Calculated properties

K2TaNbO6 (R3) by PET-OMAD-S (machine-learned potential) => volume per atom 15 Å3/atom
Ir2LaZr2 (I4/mmm), 3 GPa by mBEEF => volume per atom 22 Å3/atom
CaMgPH (R-3m) by SOGGA11 => volume per atom 19 Å3/atom
HfMn4Zr (F-43m), +0.5% [110] uniaxial strain by PET-OMat-S (machine-learned potential) => volume per atom 14 Å3/atom
CdMgSb4Si2 (I-4) by PET-OMat-S (machine-learned potential) => volume per atom 31 Å3/atom
Ba2O6SeZn (Fm-3m), +1.2% (001) biaxial strain by PBEsol => volume per atom 13 Å3/atom
KSrRhF6 (P312), +0.5% biaxial strain in the (11-20) plane by r²SCAN => volume per atom 17 Å3/atom
C3Ta2V (P4/mmm) by r2SCAN+SOC => volume per atom 11 Å3/atom
SSeSnSr (Pmm2) by r²SCAN => volume per atom 29 Å3/atom
CGe3PbSi2Sn (Cm) by PET-MAD-S 1.6 (machine-learned potential) => volume per atom 22 Å3/atom
SSe2Zn3 (I-4m2), +2.4% (001) biaxial strain by PBEsol => volume per atom 22 Å3/atom
AuBaSi3 (I4mm) by r2SCAN+SOC => volume per atom 21 Å3/atom
AgMgRbTe2 (I-4m2), +1% [001] uniaxial strain by r²SCAN => volume per atom 32 Å3/atom
Pb2MgSSe2 (Imm2), -0.75% uniaxial strain along [100] by PBEsol => volume per atom 25 Å3/atom
I4Na3Tl (Cmmm) by r²SCAN => volume per atom 37 Å3/atom
indium vanadate-III by r²SCAN => volume per atom 14 Å3/atom; vs experiment: volume = 13.53 Å³/atom (diffraction)